First-principles data

Cu2MgI4 (space group I-42m) was studied in HSE06, where its mean atomic volume equals 33.8 Å³ per atom.
In experiments on Hg0.5Zn0.5C2N2S2 (I-4), the volume is 19.51 Å³/atom (293 K, diffraction). Within r²SCAN, ordered Hg₀.₅Zn₀.₅C₂N₂S₂ (space group I-4, No. 82) is found to have a mean atomic volume of 20.3 Å³ per atom.
Within PET-OMat-S (machine-learned potential), ZrCoNi₄ (space group F-43m, No. 216) (external pressure of 2.5 GPa) is found to have a mean atomic volume of 12.4 Å³ per atom.
BeZnSe₂ (space group Pna2₁, No. 33) (external pressure of 3 GPa) was studied in PBEsol, where its mean atomic volume equals 18.7 Å³ per atom.